When TiAu2 (I4/mmm) is measured, the volume is 16.74 Å³/atom (diffraction).
Task: estimate the r2SCAN meta-GGA result for TiAu2 (space group Immm, orthorhombic).
Answer: cell volume per atom 17 Å3/atom

Q: What does r2SCAN meta-GGA give for Ta2Nb3Os4 (space group I4/mmm, tetragonal)?
A: The cell volume per atom is 16 Å3/atom.

Task: estimate the DFT (PBE) result for Cs2ZnHfS4 (space group Fddd).
Answer: cell volume per atom 35 Å3/atom

Task: estimate the r2SCAN meta-GGA result for LaAuSn (space group P6_3/mmc, hexagonal).
Answer: cell volume per atom 27 Å3/atom